Calculated properties

SCAN+rVV10 run on BaBeAsH (P3m1, trigonal) finished: volume = 18.3 Å³ per atom
MS-PBEl run on RbYIn2I6 (R3, rhombohedral) finished: volume = 51.9 Å³ per atom
MACE-MPA-0 (machine-learned potential) run on Ti2Mo6Al (C2/m) finished: volume = 15.8 Å³ per atom
DFT-PBEsol run on Sc10Ag8TlCd (I4/mmm, tetragonal) finished: volume = 19.8 Å³ per atom
PET-OMat-S (machine-learned potential) run on Ca3Ni4In4 (I-43m, cubic) finished: volume = 21.6 Å³ per atom
MACE-MPA-0 (machine-learned potential) run on Fe2AlSi (P4/mmm, tetragonal) finished: volume = 10.9 Å³ per atom
DFT-r2SCAN run on ordered TiTa0.5Nb0.5RuAl5 (I4/mmm, tetragonal) finished: volume = 15.3 Å³ per atom
DFT-HSE06 run on Rb2GeClBr3 (Immm, orthorhombic) finished: volume = 35.9 Å³ per atom
DFT-PBEsol run on Sr2RuH6 (Fm-3m) finished: volume = 11.8 Å³ per atom [measured: volume = 12.19 Å³/atom (diffraction)]
DFT-r2SCAN run on Pr2NBi (P4/nmm, tetragonal) finished: volume = 26.1 Å³ per atom
DFT-r2SCAN run on Pb2HgSnTe3Se (Pm) finished: volume = 33.0 Å³ per atom
PET-OMAD-S (machine-learned potential) run on CaAs2 (Pnma, orthorhombic) finished: volume = 22.1 Å³ per atom
DFT-PBEsol run on VS2 (P42/mnm) finished: volume = 16.7 Å³ per atom
SevenNet-0 (machine-learned potential) run on Pt3O4 (Pm-3n) finished: volume = 13.0 Å³ per atom
MACE-MPA-0 (machine-learned potential) run on Y3CuGa2Al3 (P-62m) finished: volume = 20.1 Å³ per atom
DFT-r2SCAN run on D019 Co3Pt (P63/mmc, hexagonal) finished: volume = 12.0 Å³ per atom
r2SCAN+rVV10 run on Y4PtCu3 (Pmm2) finished: volume = 21.5 Å³ per atom
DFT-r2SCAN run on V9Mo (C2/m, monoclinic) finished: volume = 13.5 Å³ per atom
r2SCAN+D3(BJ)-ATM run on hcp Al finished: volume = 15.8 Å³ per atom [measured: Al (Fm-3m): volume = 16.60 Å³/atom (diffraction)]
optPBE-vdW run on ordered HgS0.5Te0.5 (Fdd2, orthorhombic) finished: volume = 32.1 Å³ per atom
DFT-PBEsol run on Na3Ce2C4O12F (P63/mmc, hexagonal) finished: volume = 11.4 Å³ per atom [measured: volume = 11.51 Å³/atom (diffraction)]
DFT-HSE06 run on Be3HgMgZnTe6 (Cm) finished: volume = 27.3 Å³ per atom
r2SCAN+D4 run on CuSi2P3 (Cm, monoclinic) finished: volume = 17.7 Å³ per atom
DFT-PBEsol run on B2 ScIr (Pm-3m) finished: volume = 16.2 Å³ per atom [measured: volume = 16.48 Å³/atom (diffraction)]
PET-OMAD-S (machine-learned potential) run on LaIr (P63/mmc, hexagonal) finished: volume = 25.0 Å³ per atom
DFT-HSE06 run on NbW3Co8 (P-4m2, tetragonal) finished: volume = 12.9 Å³ per atom
PET-OMat-S (machine-learned potential) run on MnRh6Cd3In2 (Cmmm, orthorhombic) finished: volume = 16.4 Å³ per atom
DFT (LDA) run on YNi4Sn6 (I-42m) finished: volume = 18.4 Å³ per atom
r2SCAN+D3(BJ) run on SnGe3 (Imm2) finished: volume = 25.4 Å³ per atom
DFT-HSE06 run on Ag2In3Sn3 (C222, orthorhombic) finished: volume = 24.4 Å³ per atom
DFT-r2SCAN run on Pd3Te (I-4, tetragonal) finished: volume = 17.4 Å³ per atom
HISS run on Y7Ni2TeSe (Imm2, orthorhombic) finished: volume = 25.8 Å³ per atom